DFT results

formula & space group & system & experiment & theory & remark & volume [Å^3/atom] \\
\hline
PbNbS$_{3}$ & Pm-3m, cubic & - & - & r2SCAN+SOC & - & 22.6 \\
α-WB & - & - & volume 10.27 Å³/atom (diffraction) & DFT (r2SCAN) & - & 10.4 \\
Al$_{6}$AsP$_{5}$ & Cm, monoclinic & - & - & GFN1-xTB (tight binding) & - & 21.4 \\
VPtSe3Te & Cm & - & - & rev-vdW-DF2 & - & 21.9 \\
ordered Ba$_{0.5}$Ca$_{0.5}$TiO$_{3}$ & Amm2, orthorhombic & under biaxial strain of -1.5% in the (010) plane & - & MACE-MPA-0 (machine-learned potential) & - & 12.4 \\
NiAs-type BaO & - & under biaxial strain of -1.6% in the (11-20) plane & - & hybrid DFT (HSE06) & - & 20.1 \\
CaLaAl$_{4}$ & F-43m, cubic & - & - & DFT (r2SCAN) & - & 21.8 \\
thortveitite (Sc2Si2O7) & C2/m & at 10 GPa & Sc2Si2O7 (C2/m) at ambient pressure: volume 11.47 Å³/atom (diffraction) & hybrid DFT (HSE06) & - & 10.9 \\
Co & Fm-3m & spins parallel & Co (Fm-3m): volume 11.13 Å³/atom (291 K, diffraction) & DFT (r2SCAN) & - & 10.9 \\
PtZrSe3Te & Pm & +1.5% uniaxial strain along [001] & - & rev-vdW-DF2 & - & 24.0 \\
ordered In$_{0.625}$Ga$_{0.375}$As$_{0.625}$Sb$_{0.375}$ & R3m, rhombohedral & under biaxial strain of +1.2% in the (0001) plane & - & DFT (r2SCAN) & - & 29.4 \\
Nb$_{5}$Te$_{2}$ & I4/mmm, tetragonal & - & - & r2SCAN+D3(BJ) & - & 20.8 \\
CrNi$_{2}$Al$_{3}$ & P4/mmm, tetragonal & under biaxial strain of -2% in the (001) plane & - & DFT-PBEsol & not the ground state & 12.1 \\
SrRuFeO$_{6}$ & P-31c, trigonal & - & - & hybrid DFT (HSE06) & - & 13.0 \\
NiGaSe$_{2}$ & P-4m2, tetragonal & under 6 GPa pressure & - & PET-OMat-S (machine-learned potential) & - & 20.1 \\
lithium niobate-type ZnGeO$_{3}$ & - & under 3 GPa pressure & - & SevenNet-l3i5 (machine-learned potential) & - & 9.8 \\